Simulation summary

S in Pm-3m was studied in AM05, where its density of states within about 0.4 eV of the Fermi energy equals 0.448 states/eV per atom.
Experiment gives CuCl (P63mc) a volume of 21.25 Å³/atom (diffraction). Within PBE, β-CuCl is found to have a mean atomic volume of 20.1 Å3/atom.
Within PBEsol, a neutral aluminum vacancy in LaYAl2O6 in R32, no. 155 (40 atoms/cell) is found to have a total spin moment per cell of 2.981 Bohr magnetons and a largest atomic spin magnetic moment of 0.363 Bohr magnetons.
Within PBEsol, S substituting for N (site 3 of 4) in Sc5InN6 in Cmmm (1 in 12) (remark: doubtful) is found to have a substitution energy E_sub of 1.23 eV.
Within PBE+D3(BJ), ordered GeSe1.5S0.5 in Cm, no. 8 is found to have a mixing energy relative to GeSe2 and GeS2 in the Ibam structure of 2.980 meV per atom.
A sheet of HfSSe in R3m, no. 160 (4-layer) was studied in SevenNet-l3i5+D3(BJ) (machine-learned potential), where its cleavage energy equals 0.43 J/m².
a GeSi5(11-20) slab in P3m1, no. 156 (H-terminated 5.9 Å slab) was studied in optB88-vdW, where its calculated band gap E_g equals 1.60 eV.
a Ti2Cd(110) slab in I4/mmm, no. 139 (4.1 Å thick film) was studied in PBE, where its WF equals 3.58 eV.
Within MACE-MPA-0 (machine-learned potential), AlVC2 in P63mc is found to have a single-crystal elastic constant C44 of 69.59 GPa.
As measured, TaC (Fm-3m) has a work function of 3.93 eV (298 K). a rocksalt TaC(110) slab (7.9 Å thick film) was studied in PBEsol, where its WF equals 4.10 eV.
Within PBEsol, an AgCuNiSn(100) slab in Pmn21, no. 31 (4.3 Å thick film) is found to have a surface formation energy of 1.11 J/m².
Within revTPSS, a neutral Si-on-Ge antisite in Sn2GeSiO8 in P2/m (48-atom cell) is found to have a calculated largest energy gap near the Fermi level of 1.641 eV and a calculated ε(lowest unoccupied) − ε(highest occupied) of 1.641 eV.